## ZrSHCl (R3m)
PET-OMat-S+D3(BJ) (machine-learned potential) results
G_Hill: 27.54 GPa
Young's modulus (Voigt–Reuss–Hill average): 70.04 GPa
C11: 179.7 GPa
C12: 57.58 GPa
C13: 8.22 GPa
C33: 52.86 GPa

## AuAg4In (Cmmm)
PBEsol results
formation energy: -0.08 eV per atom

## LuBiO4 (C2/c), N substituting for O (3-fold site), 1 in 16
LAK results
theoretical energy separation between the highest filled and lowest empty states: 0.878 eV

## Ti2Ni2Sn (P42/mnm), (100) surface, 10.1 Å film
r²SCAN results
electron work function: 3.82 eV

## NbMoCr2C2(110) surface (P4mm, No. 99), 4.3 Å film
r²SCAN results
electron work function: 4.32 eV

## IrPtGe (F-43m), neutral Ge-on-Pt antisite, 24-atom cell, from the pure elements
rev-vdW-DF2 results
remark: doubtful: it includes the strain energy of another functional's geometry
E_form: 1.83 eV

## Nb3WC4(11-20) surface (R-3m, No. 166), 4.7 Å film
HSE06 results
remark: doubtful: it includes the strain energy of another functional's geometry
surface energy σ: 3.22 J/m^2

## ThSi2-type yttrium disilicide (I41/amd, No. 141), Cd-on-Y substitution, 1 in 18
r²SCAN+SOC results
D(E) averaged from about 0.4 eV below to about 0.4 eV above E_F: 0.410 states/eV per atom

## gallium-III(100) surface, 11.2 Å film
HSE06 results
theoretical E_gap: 0.00 eV
measured: bulk Ga (Cmce): band gap = 0 eV (a metal, no gap)

## TiMo(001) surface (Pmmn, No. 59), 8.9 Å film
HSE06 results
remark: doubtful: it includes the strain energy of another functional's geometry
surface energy σ: 2.42 J/m^2

## TaV5C6 (C2/m), (010) surface, 8.9 Å film
HSE06 results
remark: doubtful: it includes the strain energy of another functional's geometry
surface energy σ: 3.10 J/m^2

## BaHg2 (Imma, No. 74), neutral Hg vacancy defect, 24-atom cell
HSE03 results
D(E) averaged from about 0.4 eV below to about 0.4 eV above E_F: 0.695 states/eV per atom